{"compound": "GaAlSb2", "space_group": "P-4m2", "method": "PBE", "volumetric mass density [g/cm³]": 4.685, "average nearest-neighbor distance [angstrom]": 2.695, "cell parameter a [angstrom]": 4.405, "lattice parameter c [angstrom]": 6.215, "avg. NN distance at the Sb site (4 neighbors) [angstrom]": 2.695}
{"compound": "GaIn₂Sb₃", "space_group": "Imm2", "method": "PBE", "volumetric mass density [g/cm³]": 5.371, "average nearest-neighbor distance [angstrom]": 2.755, "cell parameter a [angstrom]": 4.592, "b [angstrom]": 13.78, "lattice parameter c [angstrom]": 6.497, "avg. NN distance at the Sb site (4 neighbors) [angstrom]": 2.814}
{"compound": "Si₂Ge₂C", "space_group": "Cm", "method": "PBE", "volumetric mass density [g/cm³]": 4.143, "average nearest-neighbor distance [angstrom]": 2.146, "cell parameter a [angstrom]": 11.95, "b [angstrom]": 3.629, "lattice parameter c [angstrom]": 9.003, "lattice parameter β (conventional cell) [°]": 118.7}
{"compound": "L12 Co₃Ti", "space_group": "Pm-3m", "method": "PBEsol", "volumetric mass density [g/cm³]": 8.330, "average nearest-neighbor distance [angstrom]": 2.511, "cell parameter a [angstrom]": 3.551, "avg. NN distance at the Ti site (12 neighbors) [angstrom]": 2.511, "experiment": "a = 3.612 Å (295 K)"}
{"compound": "skutterudite CoSb₃", "method": "PBE", "volumetric mass density [g/cm³]": 7.436, "average nearest-neighbor distance [angstrom]": 2.542, "cell parameter a [angstrom]": 9.117, "avg. NN distance at the Co site (6 neighbors) [angstrom]": 2.542, "experiment": "density = 7.64 g/cm³ (skutterudite, 298 K, X-ray density), a = 9.034 Å (skutterudite, 298 K)"}
{"compound": "WZnSr₂O₆", "space_group": "Fm-3m", "method": "PBEsol", "volumetric mass density [g/cm³]": 6.913, "average nearest-neighbor distance [angstrom]": 2.108, "cell parameter a [angstrom]": 7.937, "avg. NN distance at the Zn site (6 neighbors) [angstrom]": 2.052, "experiment": "a = 7.956 Å (diffraction)"}
{"compound": "Fe₄HfCa", "space_group": "F-43m", "method": "PBEsol", "volumetric mass density [g/cm³]": 8.616, "average nearest-neighbor distance [angstrom]": 2.606, "cell parameter a [angstrom]": 6.984, "avg. NN distance at the Hf site (16 neighbors) [angstrom]": 2.927}
{"compound": "WVS₂Se₂", "space_group": "P-6m2", "method": "PBE+D3(BJ)", "volumetric mass density [g/cm³]": 6.921, "average nearest-neighbor distance [angstrom]": 2.440, "cell parameter a [angstrom]": 3.207, "lattice parameter c [angstrom]": 12.30, "avg. NN distance at the V site (6 neighbors) [angstrom]": 2.461}